Relaxed structures from a DFT study of Sn on Si's site in ZrSiO4 (I41/amd)

They can include metastable forms and reference structures, such as a clean host or a free molecule. Learned potentials proposed many of the starting structures, and made any amorphous part.

A periodic cell (O64Si15SnZr16, charge -1, net moment 1 μB), relaxed in DD-RSH-CAM with forces of up to 0.25 eV/Å left:
96
Lattice="6.6226 -6.6226 5.988 6.6226 6.6226 5.988 -6.6226 -6.6226 5.988" pbc="T T T"
O 0.379 0.272 0.746
O -1.193 -1.641 2.628
O 1.227 -1.643 2.673
Si 0.002 -1.633 3.722
Zr 3.256 1.653 3.772
O 3.33 -2.869 4.178
O 3.327 -0.45 4.158
O -0.001 -2.85 4.796
O -0.038 -0.433 4.812
Zr 0.015 -4.959 5.237
Si 3.32 -1.653 5.237
O -4.448 -4.89 5.577
O -2.066 -4.967 5.678
O 2.122 -4.977 5.677
O 4.54 -5.011 5.661
O 4.525 1.645 5.671
O 2.113 1.656 5.745
O 2.104 -1.639 6.296
O 4.522 -1.646 6.315
Zr 6.646 4.921 6.619
Si -3.307 -4.962 6.724
Zr -0.004 -1.662 6.695
Zr 6.625 -1.722 6.703
Si 3.34 -4.97 6.751
Si 3.338 1.651 6.769
O 6.649 -3.737 6.964
O 0.011 -6.168 7.146
O 0.009 -3.766 7.136
O 6.631 2.832 7.149
O 6.617 0.418 7.172
O -3.354 -6.185 7.779
O 3.339 -6.163 7.847
O -3.338 -3.767 7.81
O 3.327 -3.745 7.798
O 3.352 0.442 7.84
O 3.353 2.868 7.831
Zr -3.323 -8.277 8.229
Zr 3.333 -8.263 8.231
Sn 6.378 -5.23 8.232
Si -0.015 -4.963 8.229
Zr 3.318 -1.672 8.232
Si 6.632 1.634 8.232
O -1.208 -8.246 8.624
O 1.218 -8.241 8.632
O -1.227 -1.752 8.583
O 1.204 -1.712 8.589
O 5.409 -1.701 8.681
O 7.828 -1.692 8.652
O -1.231 -4.978 9.288
O 1.183 -4.965 9.31
O 5.427 1.661 9.315
O 7.83 1.657 9.325
O 7.864 -4.938 9.502
Si -0.016 -1.727 9.643
Si 0.002 -8.258 9.694
O 5.245 -4.601 9.719
Si 6.632 -1.658 9.737
Zr 3.345 1.666 9.735
Zr 3.272 -4.949 9.842
Zr 9.932 1.646 9.765
O 3.339 -9.465 10.129
O 3.238 -2.843 10.148
O 9.937 -0.462 10.15
O 3.313 -7.059 10.165
O 9.94 -2.871 10.164
O 3.309 -0.438 10.163
O -0.059 -0.49 10.626
O 0.008 -9.482 10.719
O -0.005 -7.07 10.791
O 0.001 -2.907 10.759
O 6.63 -0.418 10.783
O 6.698 -2.799 10.884
Zr 0.057 -11.611 11.143
Si 3.312 -8.276 11.222
Zr -0.027 -5.001 11.223
Si 3.318 -1.654 11.225
Si 9.942 -1.659 11.228
Zr 6.606 -4.917 11.306
O 2.065 -4.972 11.691
O 4.485 -5.021 11.822
O 2.101 -8.279 12.287
O 4.51 -8.281 12.298
O 2.128 -1.739 12.3
O 4.534 -1.661 12.288
O 11.158 -1.658 12.285
O 8.751 -1.632 12.32
Zr 6.637 -1.626 12.717
Si 3.247 -4.987 12.804
O 6.623 -6.191 13.162
O 6.626 -3.749 13.172
O 3.225 -6.199 13.863
O 3.259 -3.769 13.861
Zr 3.29 -8.305 14.218
Si 6.618 -4.977 14.219
O 5.402 -4.969 15.275
O 7.846 -4.973 15.266

A periodic cell (O64Si15SnZr16, charge -2), relaxed in DD-RSH-CAM:
96
Lattice="6.6226 -6.6226 5.988 6.6226 6.6226 5.988 -6.6226 -6.6226 5.988" pbc="T T T"
O -1.193 -1.61 2.669
O 1.229 -1.632 2.704
O 1.364 1.284 3.682
Si 0.002 -1.655 3.754
Zr 3.313 1.612 3.853
O 3.342 -2.902 4.21
O 3.379 -0.495 4.154
O -0.009 -2.896 4.799
O -0.066 -0.521 4.901
Zr -0.03 -4.979 5.244
Si 3.314 -1.668 5.251
O 4.371 -5.23 5.535
O -2.127 -4.961 5.68
O 2.032 -4.974 5.693
O -4.538 -4.915 5.665
O 4.546 1.65 5.707
O 2.132 1.678 5.835
O 2.088 -1.664 6.305
O 4.484 -1.51 6.337
O 5.861 -3.644 6.535
Zr 6.603 -1.732 6.648
Si 3.292 -5.005 6.719
Zr -0.013 -1.686 6.743
Zr 6.637 5.103 6.726
Si -3.342 -4.972 6.758
Si 3.37 1.662 6.82
O 6.656 -6.13 7.008
O 6.596 0.463 7.141
O -0.022 -6.174 7.15
O -0.021 -3.768 7.164
O 6.629 2.89 7.181
O -3.318 -6.208 7.794
O 3.327 -6.178 7.831
O 3.336 -3.761 7.758
O -3.316 -3.784 7.86
O 3.355 0.452 7.886
O 3.386 2.884 7.87
Zr -3.3 -8.276 8.243
Zr 3.342 -8.259 8.233
Si 0.011 -4.977 8.246
Sn 6.882 -4.435 8.194
Zr 3.329 -1.663 8.231
Si 6.604 1.66 8.225
O -1.18 -8.259 8.622
O 1.247 -8.159 8.57
O -1.208 -1.698 8.645
O 1.217 -1.687 8.639
O 5.423 -1.691 8.657
O 7.871 -1.479 8.675
O -1.184 -4.99 9.329
O 1.236 -4.966 9.294
O 5.406 1.649 9.325
O 7.807 1.635 9.317
O 5.394 -4.967 9.481
Si 0.061 -8.215 9.66
Si 0.005 -1.694 9.712
Si 6.651 -1.655 9.713
Zr 9.884 1.611 9.729
Zr 3.396 -4.971 9.76
Zr 3.295 1.661 9.769
O 3.309 -2.865 10.147
O 9.927 -0.499 10.114
O 3.322 -9.476 10.152
O 3.31 -7.072 10.18
O 9.929 -2.894 10.177
O 3.312 -0.451 10.176
O 0.222 -9.453 10.625
O -0.014 -0.469 10.742
O 0.009 -7.053 10.784
O 0.014 -2.879 10.803
O 6.7 -2.861 10.802
O 6.584 -0.457 10.813
Zr -0.11 -11.576 11.154
Si 3.307 -8.287 11.24
Zr 0.026 -4.953 11.248
Si 3.313 -1.668 11.233
Si 9.95 -1.67 11.224
Zr 6.655 -5.033 11.259
O 2.108 -4.966 11.664
O 4.522 -4.964 11.729
O 2.102 -8.304 12.315
O 4.504 -8.309 12.323
O 2.11 -1.664 12.309
O 4.525 -1.692 12.3
O 11.155 -1.657 12.299
O 8.747 -1.642 12.294
Zr 6.638 -1.655 12.695
Si 3.297 -4.963 12.755
O 6.61 -6.196 13.168
O 6.637 -3.746 13.153
O 3.298 -6.18 13.815
O 3.272 -3.755 13.828
Zr 3.292 -8.299 14.232
Si 6.63 -4.962 14.209
O 7.847 -4.991 15.26
O 5.397 -4.948 15.257

A periodic cell (O64Si15SnZr16, charge +1, net moment 1 μB), relaxed in DD-RSH-CAM:
96
Lattice="6.6226 -6.6226 5.988 6.6226 6.6226 5.988 -6.6226 -6.6226 5.988" pbc="T T T"
O -1.197 -1.625 2.654
O 1.199 -1.624 2.653
Si 0.001 -1.645 3.744
Zr 3.362 1.641 3.81
O 3.331 -2.876 4.173
O 3.325 -0.46 4.169
O 0.001 -2.874 4.8
O 0.001 -0.47 4.858
Zr 0.001 -4.96 5.246
Si 3.315 -1.665 5.242
O -4.566 -5.027 5.689
O -2.126 -4.963 5.668
O 2.129 -4.963 5.667
O 4.569 -5.027 5.691
O 4.554 1.647 5.686
O 2.13 1.639 5.768
O 2.112 -1.675 6.325
O 4.529 -1.625 6.303
Zr 6.624 -1.546 6.631
Si -3.333 -4.984 6.747
Si 3.335 -4.984 6.747
Zr 0.001 -1.68 6.73
Zr 6.623 4.841 6.705
O 6.627 -3.59 6.792
Si 3.356 1.647 6.786
O 6.623 -6.187 7.045
O 0.001 -6.163 7.126
O 0.001 -3.762 7.139
O 6.623 0.46 7.173
O 6.623 2.85 7.173
O -3.333 -6.187 7.823
O 3.334 -6.187 7.823
O -3.389 -3.773 7.818
O 3.39 -3.774 7.818
O 3.375 2.861 7.849
O 3.371 0.437 7.856
Zr -3.312 -8.277 8.236
Zr 3.313 -8.277 8.236
Si 0.001 -4.967 8.215
Zr 3.312 -1.671 8.236
Sn 6.622 -4.607 8.322
Si 6.623 1.65 8.259
O -1.212 -8.208 8.589
O 1.213 -8.208 8.589
O -1.208 -1.679 8.641
O 1.21 -1.679 8.641
O 5.424 -1.74 8.64
O 7.824 -1.738 8.64
O -1.201 -4.961 9.293
O 1.202 -4.961 9.294
O 5.421 1.649 9.332
O 7.826 1.649 9.332
Si 0.001 -8.215 9.645
O 5.303 -5.024 9.567
O 7.943 -5.024 9.565
Si 0.001 -1.657 9.712
Si 6.624 -1.664 9.723
Zr 3.337 1.644 9.744
Zr 9.911 1.644 9.744
Zr 3.261 -4.982 9.798
O 3.294 -9.499 10.161
O 3.3 -7.082 10.157
O 3.274 -2.877 10.161
O 9.972 -2.877 10.16
O 3.315 -0.46 10.152
O 9.933 -0.459 10.152
O 0.001 -9.45 10.642
O 0.001 -7.027 10.756
O 0.001 -2.877 10.794
O 6.624 -2.892 10.779
O 0.001 -0.453 10.774
O 6.623 -0.454 10.788
Zr 0.002 -11.531 11.063
Si 3.31 -8.287 11.23
Zr 0 -4.955 11.204
Si 3.298 -1.665 11.227
Si 9.949 -1.665 11.227
Zr 6.623 -5.007 11.35
O 2.07 -4.976 11.674
O 4.494 -4.983 11.757
O 4.512 -8.298 12.313
O 2.095 -8.247 12.29
O 2.083 -1.653 12.3
O 4.508 -1.675 12.294
O 8.739 -1.675 12.294
O 11.164 -1.653 12.301
Zr 6.624 -1.639 12.689
Si 3.268 -4.976 12.775
O 6.624 -6.188 13.172
O 6.623 -3.747 13.152
O 3.253 -6.185 13.844
O 3.248 -3.761 13.837
Zr 3.312 -8.294 14.224
Si 6.623 -4.958 14.209
O 5.404 -4.96 15.265
O 7.843 -4.96 15.265

A periodic cell (O64Si15SnZr16, charge -1, net moment 1 μB), relaxed in HSE06 with forces of up to 0.19 eV/Å left:
96
Lattice="6.6226 -6.6226 5.988 6.6226 6.6226 5.988 -6.6226 -6.6226 5.988" pbc="T T T"
O -1.209 -1.617 2.66
O 1.221 -1.612 2.696
O 1.381 1.241 3.715
Si -0.01 -1.651 3.751
Zr 3.354 1.634 3.846
O 3.318 -2.886 4.179
O 3.398 -0.465 4.154
O -0.008 -2.901 4.795
O -0.093 -0.508 4.902
Zr -0.016 -4.978 5.238
Si 3.306 -1.656 5.236
O 4.452 -5.065 5.572
O -2.116 -4.954 5.676
O 2.059 -4.968 5.678
O -4.554 -4.914 5.668
O 4.563 1.661 5.698
O 2.127 1.714 5.824
O 2.08 -1.647 6.297
O 4.496 -1.557 6.318
Zr 6.597 -1.606 6.625
Si 3.309 -4.974 6.723
O 6.19 -3.58 6.747
Zr -0.017 -1.684 6.732
Zr 6.625 5.044 6.707
Si -3.34 -4.966 6.751
Si 3.373 1.677 6.811
O 6.61 -6.187 6.976
O -0.01 -6.179 7.137
O -0.011 -3.76 7.145
O 6.613 0.474 7.149
O 6.629 2.906 7.174
O -3.321 -6.197 7.798
O 3.339 -6.171 7.816
O 3.353 -3.74 7.775
O -3.348 -3.769 7.853
O 3.357 0.453 7.87
O 3.399 2.897 7.872
Zr -3.314 -8.267 8.232
Zr 3.332 -8.251 8.229
Si 0.019 -4.972 8.228
Sn 6.894 -4.673 8.233
Zr 3.317 -1.653 8.233
Si 6.611 1.681 8.231
O -1.208 -8.23 8.593
O 1.235 -8.18 8.587
O -1.228 -1.694 8.638
O 1.214 -1.687 8.625
O 7.817 -1.677 8.608
O 5.388 -1.665 8.66
O -1.188 -4.968 9.31
O 1.242 -4.954 9.287
O 7.822 1.65 9.316
O 5.406 1.655 9.325
O 5.389 -4.984 9.49
Si 0.018 -8.209 9.65
Si -0.001 -1.673 9.698
Si 6.619 -1.678 9.709
Zr 9.9 1.641 9.733
Zr 3.377 -4.961 9.756
Zr 3.309 1.666 9.764
O 3.31 -9.478 10.147
O 3.295 -2.868 10.143
O 9.9 -0.465 10.125
O 3.308 -7.055 10.165
O 9.926 -2.884 10.163
O 3.29 -0.431 10.169
O 0.067 -9.455 10.636
O -0.006 -0.438 10.723
O -0.001 -7.019 10.763
O 0.006 -2.867 10.795
O 6.671 -2.893 10.792
O 6.625 -0.456 10.785
Zr -0.063 -11.569 11.147
Si 3.303 -8.276 11.228
Zr 0.031 -4.927 11.225
Si 3.303 -1.659 11.224
Si 9.933 -1.659 11.222
Zr 6.638 -5.025 11.301
O 2.093 -4.957 11.655
O 4.523 -4.965 11.729
O 2.079 -8.281 12.288
O 4.498 -8.308 12.323
O 2.096 -1.665 12.307
O 4.529 -1.677 12.282
O 8.728 -1.652 12.3
O 11.153 -1.651 12.286
Zr 6.629 -1.652 12.685
Si 3.288 -4.963 12.752
O 6.619 -6.197 13.175
O 6.625 -3.735 13.162
O 3.269 -6.189 13.813
O 3.271 -3.748 13.826
Zr 3.291 -8.293 14.219
Si 6.626 -4.958 14.219
O 5.387 -4.959 15.262
O 7.85 -4.963 15.274
